{"formula": "ScInN2", "sg": "P-4m2", "xc": "PET-OMat-S (machine-learned potential)", "stiffness matrix element C44 [GPa]": 57.18, "νH": 0.338, "longitudinal acoustic velocity (polycrystalline average) [km/s]": 6.062, "S-wave velocity of the polycrystalline material [km/s]": 3.000, "Debye temperature from elastic wave velocities [K]": 403.1}
{"formula": "AuRu", "sg": "P-6m2", "xc": "PET-MAD-S 1.6 (machine-learned potential)", "stiffness matrix element C44 [GPa]": 57.63, "νH": 0.413, "longitudinal acoustic velocity (polycrystalline average) [km/s]": 4.026, "S-wave velocity of the polycrystalline material [km/s]": 1.548, "Debye temperature from elastic wave velocities [K]": 210.1}
{"formula": "AgLa", "sg": "Pm-3m", "xc": "PBEsol", "stiffness matrix element C44 [GPa]": 23.79, "νH": 0.389, "longitudinal acoustic velocity (polycrystalline average) [km/s]": 3.130, "S-wave velocity of the polycrystalline material [km/s]": 1.334, "Debye temperature from elastic wave velocities [K]": 150.8, "expt.": "C44 20.9 GPa (270 K, elastic constant measurement), Debye temperature 125 K (cubic, calorimetric)"}
{"formula": "Ir3Ni", "sg": "P4/mmm", "xc": "PET-OMat-S (machine-learned potential)", "stiffness matrix element C44 [GPa]": 206.2, "νH": 0.259, "longitudinal acoustic velocity (polycrystalline average) [km/s]": 5.177, "S-wave velocity of the polycrystalline material [km/s]": 2.952, "Debye temperature from elastic wave velocities [K]": 408.9}
{"formula": "tr3-CaSi2", "xc": "PET-OMAD-S (machine-learned potential)", "stiffness matrix element C44 [GPa]": 44.56, "νH": 0.212, "longitudinal acoustic velocity (polycrystalline average) [km/s]": 7.058, "S-wave velocity of the polycrystalline material [km/s]": 4.267, "Debye temperature from elastic wave velocities [K]": 502.2}
{"formula": "beta-La", "xc": "PBEsol", "stiffness matrix element C44 [GPa]": 22.30, "νH": 0.231, "longitudinal acoustic velocity (polycrystalline average) [km/s]": 2.711, "S-wave velocity of the polycrystalline material [km/s]": 1.604, "Debye temperature from elastic wave velocities [K]": 163.2, "expt.": "C44 18 GPa (fcc), Poisson's ratio 0.28 (fcc, polycrystal, derived from measured elastic moduli), Debye temperature 142 K (β, calorimetric, low-temperature limit); La (α, P63/mmc): longitudinal speed of sound 2770 m/s, transverse speed of sound 1540 m/s, or 1.54 km/s"}
{"formula": "TaNbC2", "sg": "P-6m2", "xc": "SevenNet-l3i5 (machine-learned potential)", "stiffness matrix element C44 [GPa]": 110.4, "νH": 0.296, "longitudinal acoustic velocity (polycrystalline average) [km/s]": 6.760, "S-wave velocity of the polycrystalline material [km/s]": 3.637, "Debye temperature from elastic wave velocities [K]": 532.2}
{"formula": "B2 AuY", "xc": "PBEsol", "stiffness matrix element C44 [GPa]": 37.91, "νH": 0.341, "longitudinal acoustic velocity (polycrystalline average) [km/s]": 3.656, "S-wave velocity of the polycrystalline material [km/s]": 1.795, "Debye temperature from elastic wave velocities [K]": 213.2}
{"formula": "Ta2CaO6", "sg": "P-31m", "xc": "PET-OMAD-S (machine-learned potential)", "stiffness matrix element C44 [GPa]": 43.48, "νH": 0.295, "longitudinal acoustic velocity (polycrystalline average) [km/s]": 5.051, "S-wave velocity of the polycrystalline material [km/s]": 2.725, "Debye temperature from elastic wave velocities [K]": 383.5}
{"formula": "AlB2-type YB2", "case": "at a pressure of 12 GPa", "xc": "PET-OMAD-S (machine-learned potential)", "stiffness matrix element C44 [GPa]": 183.9, "νH": 0.178, "longitudinal acoustic velocity (polycrystalline average) [km/s]": 8.589, "S-wave velocity of the polycrystalline material [km/s]": 5.374, "Debye temperature from elastic wave velocities [K]": 791.5}
{"formula": "NbP", "sg": "P-6m2", "xc": "PET-OMAD-S (machine-learned potential)", "stiffness matrix element C44 [GPa]": 170.3, "νH": 0.259, "longitudinal acoustic velocity (polycrystalline average) [km/s]": 6.849, "S-wave velocity of the polycrystalline material [km/s]": 3.908, "Debye temperature from elastic wave velocities [K]": 518.2}
{"formula": "RbO2", "sg": "I4/mmm", "xc": "PET-OMAD-S (machine-learned potential)", "stiffness matrix element C44 [GPa]": 1.36, "νH": 0.382}
{"formula": "YTlS2", "sg": "R-3m", "xc": "PET-OMAD-S (machine-learned potential)", "stiffness matrix element C44 [GPa]": 28.26, "νH": 0.267, "longitudinal acoustic velocity (polycrystalline average) [km/s]": 3.830, "S-wave velocity of the polycrystalline material [km/s]": 2.161, "Debye temperature from elastic wave velocities [K]": 244.6}
{"formula": "GaAl2PN2", "sg": "P3m1", "xc": "PET-OMAD-S (machine-learned potential)", "stiffness matrix element C44 [GPa]": 62.57, "νH": 0.289, "empirically predicted hardness HV [GPa]": 9.754, "longitudinal acoustic velocity (polycrystalline average) [km/s]": 7.653, "S-wave velocity of the polycrystalline material [km/s]": 4.168, "Debye temperature from elastic wave velocities [K]": 580.0}
{"formula": "Zn2HgS3", "sg": "P3m1", "xc": "PET-OMAD-S (machine-learned potential)", "stiffness matrix element C44 [GPa]": 23.57, "νH": 0.331, "longitudinal acoustic velocity (polycrystalline average) [km/s]": 4.282, "S-wave velocity of the polycrystalline material [km/s]": 2.150, "Debye temperature from elastic wave velocities [K]": 259.9}
{"formula": "CoZrP", "sg": "F-43m", "xc": "PBEsol", "stiffness matrix element C44 [GPa]": 81.59, "νH": 0.291, "longitudinal acoustic velocity (polycrystalline average) [km/s]": 6.716, "S-wave velocity of the polycrystalline material [km/s]": 3.648, "Debye temperature from elastic wave velocities [K]": 491.9}